DFT results

A (0 1 0)-oriented surface of orthorhombic Ga₂Zn₂Ag₇ (#44) (17.6-Å-thick slab) was studied in PET-OMAD-S (machine-learned potential), where its surface energy γ equals 0.9 J m-2.
Within HSE06 hybrid DFT, orthorhombic AlBiO₃ (#54) is found to have a heat of formation of -2.1 eV atom⁻¹.
monoclinic Y₄CTe₂ (#12) was studied in DFT (PBEsol), where its heat of formation equals -1.0 eV atom⁻¹.
Within WC, a (1 0 1)-oriented surface of tetragonal Mn₅Nb₄Ta (#123) (11.9-Å-thick slab) is found to have a work function Φ of 3.3 eV.
monoclinic CuSb (#11) was studied in DFT (PBEsol), where its volume equals 18 Å^3/atom.
Within HSE06 hybrid DFT, triclinic Ga₂PAs (#1) is found to have a calculated widest band gap in the vicinity of the Fermi level of 2.017 eV and a calculated electronic gap between occupied and empty levels of 2.017 eV. Experimentally, Ga2PAs (alloy, F-43m) has a band gap of 2.0 eV (300 K).
Within r2SCAN meta-GGA, the (100) surface of NiNbO4 (C2/m) (11.4 Å film) is found to have a surface energy γ of 1.4 J m-2.
A (1 1 0)-oriented surface of cubic AlCuNiNb (#216) (4.2-Å-thick slab) was studied in MGGAC, where its near-Fermi-level density of states (DOS, window half-width ≈ 0.2 eV) equals 0.981 states/eV per atom.
Within HSE06 hybrid DFT, substitutional Zn on the Cu site (4-fold site) in tetragonal Cu₃MgCa₂As₄ (#115) (1 out of 12) (remark: doubtful) is found to have a ΔE_sub of 0.3 eV.
Cu substituting for Ta in 2H-TaSe2 (P63/mmc) (1 in 8) was studied in optB88-vdW (remark: doubtful: it includes the strain energy of another functional's geometry), where its ΔE_sub equals 2.8 eV.
Within OFR2, monoclinic Zn₂HgMgSe₄ (#8) is found to have a volume of 25 Å^3/atom.
Within MACE-MPA-0 (machine-learned potential), tetragonal Nb₂TiCN₂ (#139) is found to have a volume of 11 Å^3/atom.
tetragonal CoMg₂H₅ was studied in HSE06 hybrid DFT, where its a-axis length equals 4.398 Å and its cell parameter along the c axis equals 6.509 Å. Experimentally, CoMg2H5 (P4/nmm) has a = 4.463, c = 6.593 Å (CoMg2H5 type).
Within SevenNet-l3i5 (machine-learned potential), LuGaB2O6 (R-3) is found to have an incompressibility of 164 GPa.
Within HSE06 hybrid DFT, a neutral H interstitial in BaSbAsO6 (P312) (27-atom cell) is found to have a calculated widest band gap in the vicinity of the Fermi level of 2.459 eV, a calculated electronic gap between occupied and empty levels of 1.626 eV, a net spin magnetisation per cell of 1 μB and a largest on-site spin moment of 0.200 μB.
tetragonal AlFe₂Cr (#123) was studied in BEEF-vdW, where its near-Fermi-level density of states (DOS, window half-width ≈ 0.4 eV) equals 1.146 states/eV per atom, its spin polarization near EF equals 38.57 % and its largest on-site spin moment equals 0.862 μB.
Substitutional Hg on the In site (site 2 of 3) in rhombohedral AlGa₄In₃N₈ (#160) (1 out of 9) was studied in r2SCAN meta-GGA, where its a-axis length equals 3.285 Å, its cell parameter along the c axis equals 65.68 Å, its average distance from the impurity site to the 4 nearest atoms equals 2.232 Å and its lattice volume change on a per-atom basis equals 0.035 %.
Within DFT (PBEsol), substitutional Ga on the Sn site in tetragonal SnCuPd₂ (#123) (1 out of 8) is found to have a near-Fermi-level density of states (DOS, window half-width ≈ 0.4 eV) of 0.441 states/eV per atom.
Substitutional vanadium on the Te site in hexagonal TeO₃ (#182) (1 out of 12) was studied in HSE06 hybrid DFT, where its calculated widest band gap in the vicinity of the Fermi level equals 1.135 eV, its calculated electronic gap between occupied and empty levels equals 0.478 eV, its net spin magnetisation per cell equals 1 μB and its largest on-site spin moment equals 0.214 μB. As measured, undoped TeO3 (R-3c) has an optical gap of 3.1 eV (at an unstated temperature, by diffuse reflectance).
Within r2SCAN+D3(BJ), a neutral Zr-on-Nb antisite in hexagonal Nb₂Zr₃Ge₃ (#193) (periodic cell with 32 atoms) is found to have a near-Fermi-level density of states (DOS, window half-width ≈ 0.4 eV) of 0.534 states/eV per atom.
Substitutional Se on the S site in cubic TiS₂ (#227) (dopant: Se, 12.5%) was studied in r2SCAN meta-GGA, where its a-axis length equals 9.877 Å, its average distance from the impurity site to the 3 nearest atoms equals 2.564 Å and its lattice volume change on a per-atom basis equals 1.967 %.
Within DFT-LDA, the (110) surface of Rh3Cu4 (I4/mmm) (3.8 Å film) is found to have a calculated band-gap energy of 0.0 eV.
Within DFT-LDA, orthorhombic NiCo₂Zr₂ (#71) is found to have a near-Fermi-level density of states (DOS, window half-width ≈ 0.4 eV) of 1.168 states/eV per atom.
Within OFR2, monoclinic Pt₂TaSe₃Te₃ (#8) (remark: doubtful: it includes the strain energy of another functional's geometry) is found to have a heat of formation of -0.4 eV atom⁻¹.
The (001) surface of Ca2Ir2GaAl (C2/c) (8.3 Å film) was studied in r2SCAN meta-GGA, where its work function Φ equals 3.5 eV.
Within r2SCAN+rVV10, Li substituting for Sn (next to 3 S and 3 Te) in Pb4Sn2S3Te3 (P3m1) (1 in 6) (remark: doubtful: the moment doesn't fit the electron count, so bands are partly filled on this k-mesh) is found to have a net spin magnetisation per cell of 0.555 μB and a largest on-site spin moment of 0.056 μB.
Within r2SCAN meta-GGA, substitutional Ta on the Cr site in cubic Laves phase Cr₂Nb (1 out of 16) is found to have an a-axis length of 6.966 Å, an average distance from the impurity site to the 6 nearest atoms of 2.561 Å and a lattice volume change on a per-atom basis of 2.306 %.
Within HSE06 hybrid DFT, triclinic CaBa₂B₂Se₃S₃ (#1) is found to have a volume of 26 Å^3/atom.
Within r2SCAN meta-GGA, a neutral Ge vacancy defect (site 3 of 3) in monoclinic NiSrGe₂ (#10) (periodic cell with 32 atoms) is found to have a mean outward relaxation of the nearest neighbours around the defect of 0.107 Å and a max. displacement of host atoms of 0.212 Å.
Within DFT (PBEsol), substitutional Ag on the Rh site in orthorhombic RhIr₅ (#38) (1 out of 6) is found to have a ΔE_sub of 1.4 eV.
triclinic PdTi₂S₆ (#2) was studied in optB88-vdW (remark: doubtful), where its directionally averaged hole effective mass (harmonic mean) equals 1.040 m₀.
Within r2SCAN meta-GGA, the (11-20) surface of PbCdSnS3 (P3m1) (4.0 Å film) is found to have an E_vac − E_VBM of 5.2 eV.